HfO2 (hafnium dioxide) (space group Pbcn) by DFT (PBE) → calculated lowest direct band-gap energy E_dir 4.810 eV; vs expt.: HfO2 (monoclinic, P21/c): smallest direct gap = 5.61 eV (powder, 300 K, diffuse reflectance)
BN (boron nitride) (space group P-6m2), +3% equibiaxial strain in (0001) by HSE06@PBE → calculated lowest direct band-gap energy E_dir 5.603 eV; vs expt.: BN (hexagonal (h-BN), P63/mmc): smallest direct gap = 6.45 eV (film, doped, 300 K, photocurrent excitation spectroscopy)